First-principles data

Fr2WOCl5 (space group I4mm) (under 4 GPa pressure) was studied in TASK, where its calculated band gap equals 0.00 eV.

Within r2SCAN+rVV10, W2TiMoTe8 (space group P3m1) is found to have a formation energy of -0.29 eV/atom.

A15 Nb3Rh was studied in vdW-DF2, where its calculated band gap equals 0.00 eV. As measured, Nb3Rh (Pm-3n) has a band gap of 0 eV (a metal, no gap).

Within GGA-PBEsol, Na2ThSb2 (space group P-3m1) is found to have a bulk modulus of 37 GPa.

Within HSE06, Rb2CrF5 (space group P4/mmm) ((001)-plane biaxial strain: +1.5%) is found to have a highest zone-centre vibration of the computed cell of 607.9 cm⁻¹, a largest spin moment on one atom of 2.563 μB, an energy relative to the unstrained cell of 1.156 meV/atom and a mean in-plane stress, positive in tension of 0.608 GPa.

InGa4Bi5 (space group I-4m2) was studied in GGA-PBEsol (remark: without LO-TO splitting), where its highest zone-center phonon equals 184 cm-1.

Within N12, HfTi4Mn (space group C2/m) is found to have a calculated band gap of 0.00 eV.

Sn2SSe3 (space group C2) was studied in PET-OMat-S (machine-learned potential), where its bulk modulus equals 9 GPa.

CaC4Se4 (space group I41/amd) was studied in r²SCAN (remark: without LO-TO splitting), where its highest zone-center phonon equals 2129 cm-1.

Mg2Sc6BO (space group Fm-3m) was studied in HSE06, where its volume equals 19.7 Å³/atom.

Cu2In2S3Te (space group C2) (+3.6% shear deformation between [100] and [010]) was studied in r²SCAN, where its mean distance to the nearest neighbour equals 2.394 Å, its shortest distance from Cu to its first shell of neighbours equals 2.309 Å and its longest distance from Cu to its first shell of neighbours equals 2.602 Å.

Within GGA-PBEsol, Cr3Fe3Ir2N2 (space group Fmmm) (remark: doubtful) is found to have a Poisson's ratio (Hill average) of 0.239, a longitudinal speed of sound in a polycrystal of 6.467 km/s, a transverse speed of sound in a polycrystal of 3.786 km/s and an elastic Debye temperature of 569.4 K.

Within PET-MAD-S 1.6 (machine-learned potential), RbSc2Br7 (space group Cmmm) is found to have a shear modulus (Hill average) of 15.71 GPa, a Young's modulus (Hill average) of 40.54 GPa, a Poisson's ratio (Hill average) of 0.290, a longitudinal speed of sound in a polycrystal of 3.721 km/s, a transverse speed of sound in a polycrystal of 2.022 km/s and an elastic Debye temperature of 212.1 K.

TiNiGe (space group Pnma) ((001)-plane biaxial strain: +1.5%) was studied in GGA-PBEsol, where its energy relative to the unstrained cell equals 5.540 meV/atom and its mean in-plane stress, positive in tension equals 4.262 GPa.

orthorhombic perovskite potassium niobium oxide ((001)-plane biaxial strain: +2.4%) was studied in r²SCAN, where its volume equals 13.5 Å³/atom. Experiment gives unstrained KNbO3 (Amm2) a volume of 12.94 Å³/atom (diffraction).

cadmoselite (cadmium(II) selenide) (-0.75% strain applied along the [11-20] axis) was studied in r²SCAN, where its mean transverse strain equals 0.267 %.